Simulation summary

rhombohedral BaBiO3 (R-3), +1.6% uniaxial strain along [0001] by PBEsol (remark: doubtful: the gap is so narrow that the bands may be crossed or inverted) → theoretical smallest direct gap 0.950 eV
TeBr3 (Cm), at 1 GPa by LDA → theoretical smallest direct gap 1.995 eV
BaYCuSe3 (No. 63) by PBEsol0 → theoretical smallest direct gap 2.682 eV
CdHg2MgS4 (No. 8) by HSE06 → theoretical smallest direct gap 1.600 eV
InSiCN (No. 156) by M06-HF → theoretical smallest direct gap 8.507 eV
ScAl5N6 (No. 156), -1.5% (0001) biaxial strain by r2SCANh → theoretical smallest direct gap 4.067 eV
Mg2AuGaSe4 (No. 121), at p = 6 GPa by HSE06 → theoretical smallest direct gap 2.204 eV
MgZnSe2 (No. 115) by DD-r2SCANH → theoretical smallest direct gap 3.427 eV
KNaCa2F2Br4 (No. 38) by HSE06 → theoretical smallest direct gap 5.772 eV
InGa3P3Sb (No. 156) by HSEsol+SOC (remark: doubtful: the gap is so narrow that the bands may be crossed or inverted) → theoretical smallest direct gap 0.100 eV
MgZnO2 (No. 115) by r2SCAN0 → theoretical smallest direct gap 4.493 eV; vs measured: MgZnO2 (alloy, P63mc): band gap = 4.5 eV (film)
BAl4Sb5 (No. 8) by HSE06 → theoretical smallest direct gap 1.220 eV, hole mass (harmonic mean over directions) 0.189 m_e, shear modulus (Hill average) 37.89 GPa, Young's modulus (Hill average) 94.45 GPa, Poisson's ratio (Hill average) 0.246, Vickers hardness (empirical estimate) 5.722 GPa
Y2ScInN4 (No. 123), -1.5% biaxial strain parallel to (001), zero out-of-plane strain by HSE06 → theoretical smallest direct gap 1.157 eV, energy relative to the unstrained cell 9.039 meV/atom, mean in-plane stress, positive in tension -7.244 GPa
tritin tetranitride (No. 62) by r2SCAN → theoretical smallest direct gap 0.744 eV; vs measured: Sn3N4 (Fd-3m): band gap = 1.6 eV (powder, soft X-ray absorption and emission spectroscopy)
CuGa2AsS2 (No. 119) by HISS → theoretical smallest direct gap 1.630 eV
Mg4Zn3O7 (No. 139), -3% (001) biaxial strain by HSE06 → theoretical smallest direct gap 4.632 eV
NaLa2RbTe4 (P2/m) by GW (G₀W₀@PBE) → theoretical smallest direct gap 2.306 eV
ZrPtGe (No. 216), -4.5% biaxial strain parallel to (001), zero out-of-plane strain by HSE06 → theoretical smallest direct gap 2.476 eV
Rb5HBr3F (No. 8), using the Cs5HBr3F cell parameters by HSE06 → theoretical smallest direct gap 4.029 eV
Cu2CdPbS2Se2 (No. 42) by HISS+SOC (remark: doubtful) → theoretical smallest direct gap 0.652 eV
ZnHOF (R3m), started as R3m by HSE06 → theoretical smallest direct gap 5.152 eV
Cs3RbLi2P2 (No. 6), ε_[100] = +1.5%, uniaxial by TASK → theoretical smallest direct gap 2.718 eV
CsPb2F5 (No. 139) by rev-vdW-DF2 → theoretical smallest direct gap 3.646 eV
K3SeO4H (No. 215) by LDA → theoretical smallest direct gap 2.862 eV
In3Ga2N5 (No. 119) by r2SCANh → theoretical smallest direct gap 1.048 eV
SrBaAgBi (No. 216) by vdW-DF3-opt1 (remark: doubtful: the gap is so narrow that the bands may be crossed or inverted) → theoretical smallest direct gap 0.513 eV
HfZr4Se10 (No. 164) by N12 → theoretical smallest direct gap 1.041 eV
Ca4HgO5 (No. 87), using the Cd4HgO5 cell parameters by HSE06 → theoretical smallest direct gap 3.335 eV
LiZn2ScSe4 (No. 121) by HISS → theoretical smallest direct gap 3.671 eV, shear modulus (Hill average) 17.53 GPa, Young's modulus (Hill average) 47.09 GPa, elastic constant C11 63.10 GPa, elastic constant C12 43.13 GPa, elastic constant C13 41.84 GPa
CdPb2Zn2Se5 (No. 160) by HISS+SOC → theoretical smallest direct gap 1.846 eV
calcium magnesium dioxide (No. 59), +2.4% biaxial strain parallel to (001), zero out-of-plane strain by DD-RSH-CAM → theoretical smallest direct gap 7.127 eV
Sc5GaN6 (No. 47) by SCAN → theoretical smallest direct gap 0.703 eV